According to DFT (r2SCAN), La₂CuTiO₆ [P2₁/m, monoclinic] has a formation energy of -3.1 eV per atom.
At the r2SCAN+rVV10 level, LiBaInSb₂ [I-4m2, tetragonal] shows a volume of 30 Å³ per atom.
At the hybrid DFT (HSE06) level, Cu₂GaSiPS₃ [Pmn2₁, orthorhombic] shows a calculated least direct gap of 1.48 eV.
According to DFT (r2SCAN), TiCoH₃ [Cmcm, orthorhombic] has a magnetic moment of 0.0 μB per atom.
According to hybrid DFT (HSE06), RbAu₂NbTe₄ [P2, monoclinic] has a volume of 38 Å³ per atom.
At the DFT (r2SCAN) level, KLaCo₄P₄ [P4/mmm, tetragonal] (remark: the magnetic order is undecided) shows a lead of parallel spins over the best other order of 0.0 meV per magnetic atom.
According to DFT (PBE), La₂Mg [I4/mmm, tetragonal] has a density of 5.00 g/cm³, an energy above competing phases of 22 meV/atom, a cohesive energy of 3.38 eV/atom and a states at Fermi level of 1.11 per eV per atom.
According to PBEsol+DMFT at 600 K with a fixed double counting, millerite (nickel sulphide) has a magnetic ions' share of the states at the poorer edge of the gap by DMFT, taken as 0 if there is no gap or a wide band sets it of 0.0 %.
According to DFT (r2SCAN), aluminum monophosphide [I-43d, cubic] has a formation energy of -0.5 eV per atom. Experimentally, AlP (F-43m) has a formation enthalpy of -164.5 kJ/mol (298 K, relative to white phosphorus).
According to vdW-DF-cx, Rb₂PtSe₂ [Immm, orthorhombic] has a density of 6.08 g/cm³ and an energy above competing phases of -84 meV/atom.
According to DFT (r2SCAN), LuW₄B₄ [Immm, orthorhombic] has a magnetic moment of 0.0 μB per atom.
According to r2SCAN+rVV10, Rb₂SbCl₆ [Fm-3m, cubic] has a density of 3.30 g/cm³, an energy above competing phases of -10 meV/atom, a cohesive energy of 3.02 eV/atom and a states at Fermi level of 0.38 per eV per atom.
At the DFT (r2SCAN) level, VTcB₂ [I4₁md, tetragonal] shows a magnetic moment of 0.0 μB per atom.
At the DFT (r2SCAN) level, TlGaSn₂Se₆ [P1, triclinic] shows a magnetic moment of 0.0 μB per atom.
At the DFT (r2SCAN) level, LuYAu₂Si₂ [P-6m2, hexagonal] shows a shear modulus of 62 GPa and a Young's modulus of 156 GPa.
According to DFT (r2SCAN), Sc₂NiSi₆ [I4/mmm, tetragonal] has a formation energy of -0.2 eV per atom.
At the hybrid DFT (HSE06) level, RbGeIO6 [P312] shows a calculated band gap of 4.8 eV.
At the r2SCANh level, chalcopyrite zinc silicon diarsenide shows a volume of 21 Å³ per atom.
At the DFT (PBEsol) level, LiCaC2N [Cm] shows a formation energy of -0.4 eV per atom.
At the r2SCAN+rVV10 level, BeHF [C2/m, monoclinic] shows a volume of 12 Å³ per atom.
At the r2SCAN+rVV10 level, Rb2PdBr5 [P4/mmm] shows a density of 4.14 g/cm³, an energy above competing phases of 7 meV/atom, a cohesive energy of 2.91 eV/atom and a states at Fermi level of 0.09 per eV per atom.
According to hybrid DFT (HSE06), LiNbO3-type lithium osmate [R3c, rhombohedral] has a calculated band gap of 1.7 eV.
At the DFT (PBE) level, La₂WO₆ [I-42m, tetragonal] shows a volume of 17 Å³ per atom. Experiment gives La2WO6 (Pmn21) a volume of 15.04 Å³/atom (298 K, diffraction).
According to r2SCAN+U, K₂Li₃Mn₃O₈ [C2, monoclinic] has a magnetic moment of 0.1 μB per atom.